crystal; space group; system; observed; method; remark; result
ordered Ge0.5Si0.5O2; #18; -; -; MACE-MPA-0 (machine-learned potential); -; atomic volume 8.7 Å³ per atom
HgPNI2; #38; -; -; rev-vdW-DF2; -; E_f 0.05 eV atom⁻¹
CdZn5O6; #156; -; -; HSE06@PBE; -; calculated bandgap energy 1.72 eV
SnWO5; #7; -; -; PBE; -; effective mass of electrons 0.52 m₀
pre-perovskite PbTiO3; #87; -0.75% biaxial strain parallel to (110); -; PBE0; doubtful: it includes the strain energy of another functional's geometry; E(ε) − E(0) -1.146 meV per atom
Cu2GeTe3; Imm2; -2% biaxial strain in the (100) plane; "Cu2GeTe3 (Imm2): a = 4.212 Å (X-ray powder diffraction, on the paper's own axes); unstrained Cu2GeTe3 (diamond type): density 6.14 g/cm³"; PBEsol; -; "unit cell dimension a 4.359 Å; b-axis lattice constant 12.31 Å; c-axis length 5.748 Å; crystal density 6.273 g/cm^3; average nearest-neighbor distance 2.533 Å; shortest Ge–neighbor distance in the first coordination shell 2.599 Å"
CoPdNi2; #119; -; -; PET-OMat-S (machine-learned potential); -; E_f 0.04 eV atom⁻¹
ordered Si0.5Ge0.5; #40; +1% [010] uniaxial strain; Si0.5Ge0.5 (alloy, amorphous): optical gap 1.45 eV (film, hydrogenated a-Si,Ge:H, about 50 at.% Ge, glow discharge, Tauc plot); HSE06@PBE; -; calculated bandgap energy 0.95 eV
ordered Cs0.5Rb0.5CrF4; #59; -; -; PBE+U; -; magnetic moment per atom 0.00 μ_B/atom
HfGeSi2N4O2; #1; -; -; LAK; -; calculated direct band gap 4.115 eV
ordered Hg0.5Cd0.5Se0.5Te0.5; #119; -; -; Stillinger-Weber (force field); -; atomic volume 30.8 Å³ per atom
ScZrRu3Ni3; #115; at 5 gigapascals; -; PBEsol; -; "unit cell dimension a 3.808 Å; c-axis length 7.350 Å; crystal density 9.588 g/cm^3; average nearest-neighbor distance 2.626 Å; shortest Ru–neighbor distance in the first coordination shell 2.618 Å; maximum first-shell Ru–neighbour separation r_max 2.693 Å"
Na3AsSe4; #217; using the Na3PSe4 cell parameters; -; PBEsol; -; bulk modulus B 26 GPa
W2GeSi3; Amm2; -; -; PBE; -; maximum first-shell W–neighbour separation r_max 2.725 Å
ordered Zr2In0.5Al0.5N; #187; -; -; PET-OMAD-S (machine-learned potential); -; bulk modulus B 131 GPa
rock-salt HfC; Fm-3m; -; -; PBE+SOC; -; atomic volume 12.5 Å³ per atom
CrSi2; #181; -; volume 12.02 Å³/atom (diffraction); r²SCAN+rVV10; -; atomic volume 11.5 Å³ per atom
CdPbSSe; #160; (0001) in-plane biaxial strain of +1.6%, no out-of-plane cell relaxation; -; PBEsol; -; "E(ε) − E(0) 5.102 meV per atom; average in-plane stress (tensile positive) 2.240 GPa"
ordered Cd0.5Hg0.5S; #156; -; -; PBE; -; calculated direct band gap 0.218 eV
CaZnO2; #115; -; -; PBE+D3(BJ); -; effective mass of electrons 0.33 m₀
KLaO2; #166; +3.6% biaxial strain parallel to (10-10); unstrained KLaO2 (R-3m): volume 18.49 Å³/atom (diffraction); PBE; -; atomic volume 20.1 Å³ per atom
2H-SiC; P63mc; started as wurtzite; -; GFN1-xTB (tight binding); -; total energy with respect to the R3m structure -631.7 meV per atom
ordered Hf0.5Ti0.5O2; #164; -; Hf0.5Ti0.5O2 (orthorhombic, Pbcn): optical gap 3.42 eV (nanostructure, nanocrystalline sputtered film, allowed indirect transition, optical transmission); r2SCAN; -; calculated bandgap energy 4.01 eV
Zr2VMo3; #194; -; -; PBE; -; magnetic moment per atom 0.00 μ_B/atom
AgCuSn2; #156; using the AgCuAl2 cell parameters; -; PBEsol; -; "density of states within about 0.2 eV of the Fermi energy 0.363 states/eV per atom; mean Fermi speed 9.530 10⁵ m/s; direction-averaged Drude plasma frequency 9.674 eV; intraband plasma frequency ω_p (E ∥ ab) 9.699 eV; direction-averaged resistivity scaling figure of merit (ρ_0λ) 7.028 10⁻¹⁶ Ω m²; basal-plane ρλ 7.320 10⁻¹⁶ Ω m²"
ScNbO4; P21; -; ScNbO4 (P2/c): optical gap 4.8 eV (from a fit with excitons, not a Tauc plot, at room temperature, by diffuse reflectance, on a powder); PBEsol; -; calculated bandgap energy 2.71 eV
TiSnS2Se2; #156; -; -; r²SCAN+rVV10; doubtful: the gap is so narrow that the bands may be inverted; effective mass of electrons 0.59 m₀
ordered Bi2S1.5Te1.5; -; 2D form, uniaxial strain of +1% in the sheet plane, transverse to the shortest primitive vector; -; PBE; doubtful; electron affinity (EA) 4.31 eV
LaCr2BO6; #155; +1.5% [1-100]/[0001] shear strain; -; PBE; -; "average nearest-neighbor distance 1.745 Å; shortest B–neighbor distance in the first coordination shell 1.444 Å; maximum first-shell B–neighbour separation r_max 1.447 Å"
La4Si3O12; #148; -; -; MACE-MPA-0 (machine-learned potential); -; E_f -3.20 eV atom⁻¹
SnMoS2Se2; #156; +0.75% biaxial strain parallel to (0001); -; rVV10; -; atomic volume 22.5 Å³ per atom
Ti3V2Si3; #193; +1.5% biaxial strain parallel to (10-10); -; PBE; -; "density of states within about 0.4 eV of the Fermi energy 0.718 states/eV per atom; E(ε) − E(0) 5.625 meV per atom; average in-plane stress (tensile positive) 4.342 GPa"